Computed values

compound & symmetry & system & experiment & method & remark & result \\
\hline
Mn2CoAl & P4mm & - & Mn2CoAl (F-43m): saturation moment per atom 0.5 μB (polycrystal, 5 K, SQUID magnetometry) & SCAN & - & magnetic moment 1.9 μB per atom \\
CsRbTeF4Br2 & I-4m2 & - & - & DFT (LDA) & doubtful: it includes the strain energy of another functional's geometry & formation enthalpy -2.2 eV per atom \\
Ge5Si3C6 & Cm & - & - & r2SCAN+rVV10 & - & density of electronic states g(E) within roughly 0.4 eV on either side of the Fermi level 0.098 states/eV per atom \\
Ti4SiC2S & P-6m2 & - & - & rSCAN & - & formation enthalpy -1.2 eV per atom \\
ScTlSSe & P-6m2 & - & - & DFT (r2SCAN) & without LO-TO splitting & highest phonon wavenumber at q = 0 (without LO–TO splitting) 336 cm-1 \\
BaNiZnF6 & P312 & - & - & DFT (r2SCAN) & - & magnetic moment 0.2 μB per atom \\
Ba2Pd2Si3Ge3 & C2 & - & - & hybrid DFT (HSE06) & - & theoretical energy gap 0.0 eV \\
Bi7SbSe12 & Pm & - & - & HSE06+D3(BJ) & - & energy relative to the composition-weighted average of Sb2Se3 and Bi2Se3 in their Pnma forms 0.450 meV atom⁻¹ \\
In7As2P5 & R3m & - & - & r2SCAN+D3(BJ)-ATM & - & theoretical energy gap 0.7 eV \\
RuRh4Ti5 & P4/mmm & - & - & SevenNet-0 (machine-learned potential) & doubtful: it relaxed to a cell whose proportions differ from the given one's by over 8% & formation enthalpy -0.8 eV per atom \\
SnGeO2 & P4/nmm & uniaxially strained by +2% along [100], zero transverse strain & - & HISS & - & theoretical direct band gap 2.952 eV \\
IrCuAl2 & Fm-3m & - & - & optB88-vdW & - & average volume per atom 14 A^3/atom \\
ScPO4 & P21/c & - & ScPO4 (I41/amd): volume 10.43 Å³/atom (diffraction) & DFT (r2SCAN) & - & average volume per atom 9 A^3/atom \\
Ga2AlPSb2 & P3m1 & - & - & PET-OMat-S (machine-learned potential) & - & average volume per atom 27 A^3/atom \\
BaCuZnSn & R3m & - & - & HSE03 & - & average volume per atom 26 A^3/atom \\
SnO2 & P-3m1 & - & - & r2SCAN+D3(BJ) & doubtful & c-axis length 4.539 Å \\
V2NAs & P63/mmc & - & - & DFT (PBEsol) & - & bulk modulus B 224 GPa \\
Sc4SnO8 & C2/m & - & - & DFT (PBEsol) & - & formation enthalpy -3.1 eV per atom \\
MgHfAu4Zn2 & P4/mmm & - & - & DFT (PBEsol) & - & formation enthalpy -0.4 eV per atom \\
Nb2Pt3 & I4/mmm & - & - & DFT (PBEsol) & - & min. optical phonon freq. at Γ (imag. as negative) 73.96 cm-1 \\
Mg4ZnS5 & R3m & - & - & vdW-DF-cx & doubtful: it includes the strain energy of another functional's geometry & formation enthalpy -1.4 eV per atom \\
Pt9CdIn2 & P-3m1 & - & - & DFT (r2SCAN) & - & lattice parameter a 5.676 Å; c-axis length 6.940 Å; density 17.99 g cm⁻³; avg. NN distance r_NN 2.821 Å \\
Mg2Al2O5 & Ima2 & - & - & DFT (PBEsol) & - & theoretical energy gap 3.3 eV \\
PbHg4S5 & Imm2 & - & - & r2SCAN+rVV10 & - & theoretical direct band gap 1.086 eV \\